PBE0 run on Ca3Al8RhO16 (space group Cm) finished: formation energy = -2.94 eV/atom
r2SCAN+U run on β′-NiLiPO4 finished: formation energy = -2.26 eV/atom
r2SCAN meta-GGA run on monoclinic Ca2BN (space group C2/m) finished: formation energy = -0.82 eV/atom
r2SCAN+rVV10 run on orthorhombic Re2VO9 (space group Cmc21) finished: formation energy = -1.93 eV/atom
r2SCAN+rVV10 run on rhombohedral In2Mg3Se6 (space group R-3m) finished: formation energy = -1.11 eV/atom
r2SCAN meta-GGA run on WCr47C48 (space group P-62m) finished: formation energy = 0.09 eV/atom
r2SCAN meta-GGA run on tetragonal ZnDyAsO (space group P4/nmm) finished: formation energy = -2.06 eV/atom
r2SCAN meta-GGA run on triclinic Hf12MgBa8O32 (space group P1), nonmagnetic calculation finished: formation energy = -3.46 eV/atom
r2SCAN meta-GGA run on monoclinic Bi3AsSe3 (space group P21/m) finished: formation energy = -0.27 eV/atom
r2SCANh run on Ti16Sn8O47Te (space group Cm) finished: formation energy = -2.70 eV/atom
r2SCAN meta-GGA run on V2RuN (space group P63/mmc) finished: formation energy = -0.80 eV/atom
r2SCAN meta-GGA run on cubic Zn2AuGd (space group Fm-3m) finished: formation energy = -0.45 eV/atom
r2SCAN0 run on triclinic Zr7BiSr8O24 (space group P-1) finished: formation energy = -3.40 eV/atom
r2SCAN+rVV10 run on hexagonal TbCsS2 (space group P63/mmc) finished: formation energy = -2.18 eV/atom
HSE06+D3 run on tetragonal BiIn2As (space group I-42d) finished: formation energy = -0.10 eV/atom
r2SCAN meta-GGA run on tetragonal CuPdLi (space group P4mm) finished: formation energy = -0.22 eV/atom
HSEsol run on scheelite-type BaMoO4 (space group I41/a) finished: formation energy = -2.61 eV/atom [experiment: formation enthalpy -1548 kJ/mol (scheelite, tetragonal, powder, 298.15 K, solution calorimetry)]
r2SCAN+U run on monoclinic FeCrP2O8 (space group P21/m) finished: formation energy = -2.32 eV/atom
r2SCAN+rVV10 run on orthorhombic ScSbO4 (space group Cmmm) finished: formation energy = -2.62 eV/atom
r2SCAN+rVV10 run on rhombohedral HoKSe2 (space group R-3m) finished: formation energy = -2.06 eV/atom
r2SCAN+rVV10 run on orthorhombic Ti2CaBaO6 (space group Amm2) finished: formation energy = -3.47 eV/atom
r2SCAN meta-GGA run on rhombohedral TiNa2TeO6 (space group R3) finished: formation energy = -2.13 eV/atom
r2SCAN+rVV10 run on orthorhombic Ag2BaTe2 (space group Pnma) finished: formation energy = -0.91 eV/atom
r2SCAN meta-GGA run on orthorhombic In2Lu (space group Cmmm) finished: formation energy = -0.47 eV/atom
r2SCAN meta-GGA run on cubic In3Gd (space group Pm-3m) finished: formation energy = -0.53 eV/atom
r2SCAN meta-GGA run on orthorhombic Ga2PdSr (space group Cmcm) finished: formation energy = -0.67 eV/atom
r2SCAN meta-GGA run on β-In2S3 finished: formation energy = -0.77 eV/atom [experiment: formation enthalpy -355.8 kJ/mol (298 K)]
HSE06 hybrid DFT run on ZnSnSbP (space group Cc) finished: formation energy = -0.17 eV/atom
HSE06 hybrid DFT run on monoclinic Mo2Mg4O9 (space group C2/c) finished: formation energy = -2.38 eV/atom
r2SCAN meta-GGA run on Ba2HfO4 (space group I4/mmm) finished: formation energy = -3.44 eV/atom
rev-vdW-DF2 run on triclinic Si24TeSe47 (space group P1) finished: formation energy = -0.36 eV/atom
r2SCAN meta-GGA run on orthorhombic Cu2Mg5Ba (space group Immm) finished: formation energy = -0.05 eV/atom